Computed values

With DFT-r2SCAN, we obtain for TiGeSb in #62 a G of 72 GPa and an E-modulus of 175 GPa.
Calculations on a dilute O solute in Tb4Zr2N5 in P3m1 with DFT-r2SCAN yield a solution energy of O on the N site of -6.21 eV, a N-site substitutional solution enthalpy of O at solute saturation of 0.71 eV and a relaxation volume of O on the N site of -2.5 Å3.
Calculations on Ba23HgSb8(BO3)8 in #156 with a fit to the RPA's screening (on r2SCAN's bands) yield a range-separation parameter of the model dielectric function of 1.20 Å⁻¹.
With DFT-r2SCAN, we obtain for a (001)-oriented surface of PbSeO4 in #88 an IP of 7.52 eV.
Calculations on CdTa2O6 in #136 with DFT-r2SCAN yield a magnetic moment of 0.00 Bohr magnetons per atom.
With optB86b-vdW, we obtain for KMg4SbTe3 in #164 a ΔHf of -0.79 eV per atom.
With r2SCAN+rVV10, we obtain for Tl2WO4 in #2 a cell volume per atom of 18.4 Å3/atom.
Calculations on a (110)-oriented surface of Ba6RuSn2 in #225 with r2SCAN+rVV10 yield a surface energy γ of 0.52 J m⁻².
Calculations on KSrMg2SnSi in #129 with r2SCAN+rVV10 yield a density of 3.11 g/cm³, an E_hull (compound itself excluded from the hull) of 41 meV atom⁻¹, an energy of cohesion of 2.84 eV per atom and a DOS(EF) of 0.21 per eV per atom.
With DFT-r2SCAN, we obtain for TlBiMoO5 in #2 a computed VBM–CBM gap of 2.98 eV.
Calculations on a (10-1)-oriented surface of Bi2O2(SO4) in #15 with DFT-r2SCAN yield an IP of 6.13 eV.
With the study of doping limits (r2SCAN+rVV10, against HSE06's band edges), we obtain for 2H-WS2 in #194 an n-type dopability limit below the conduction-band minimum (CBM) of -1.10 eV, a p-type doping limit above the VBM of -2.20 eV and a minimum of the electron and hole doping limits of -2.20 eV.
Calculations on Dy2O3 in #62 with DFT-HSE06 (remark: 4f levels left out) yield a computed direct gap Eg^dir of 4.16 eV. As measured, Dy2O3 (Ia-3) has a band gap of 5.0 eV.
With r2SCAN+rVV10, we obtain for BC2N in #25 a magnetic moment of 0.00 Bohr magnetons per atom.
Calculations on InBF4 in #62 with r2SCAN+rVV10 yield a cell volume per atom of 14.8 Å3/atom. Measurements on it find a volume of 16.09 Å³/atom (diffraction).
With DFT-r2SCAN, we obtain for BaZr6Nb2Sb4S24 in #162 a bulk modulus K of 21 GPa.
With r2SCAN+rVV10, we obtain for Tl2Zr8Te9 in #160 a Wulff-averaged surface energy of 0.55 J m⁻², a dominant facet family's share of the equilibrium crystal shape (ECS) area of 66 %, a degree of flatness of the equilibrium particle shape of 3.62, an elongation of the equilibrium morphology of 1 and an E_f of a 5 nm nanoparticle of -0.787 eV per atom.
With DFT-r2SCAN, we obtain for a (112)-oriented surface of TaNb2Ni9 in #139 (without spin polarization) a surface energy γ of 2.78 J m⁻².
Calculations on Sc5Ge2S3 in #65 with DFT-r2SCAN yield a cell volume per atom of 18.3 Å3/atom.
Calculations on Rb4Ba4TiNb2WO15(O2) in P1 with DFT-r2SCAN yield a ΔHf of -2.73 eV per atom.
With DFT-r2SCAN, we obtain for CsSc16N16 in I-42m a cell volume per atom of 13.7 Å3/atom.
With DFT-r2SCAN, we obtain for a (21-31)-oriented surface of epsilon-W2C a work function φ of 4.36 eV. As measured, W2C (phase not stated) has a work function of 3.85 eV (polycrystal, carburised W wire, phase presumed W2C, Richardson constant A = 0.35 A/cm2/K2, thermionic emission).
Calculations on Mg2HfSn3I14 in P1 with DFT-HSE06 yield a computed direct gap Eg^dir of 2.56 eV and a density of 4.31 g/cm³.
With DFT-r2SCAN, we obtain for a (100)-oriented surface of Li2PoO4 in #91 (remark: may be polar) a surface energy γ of 0.80 J m⁻².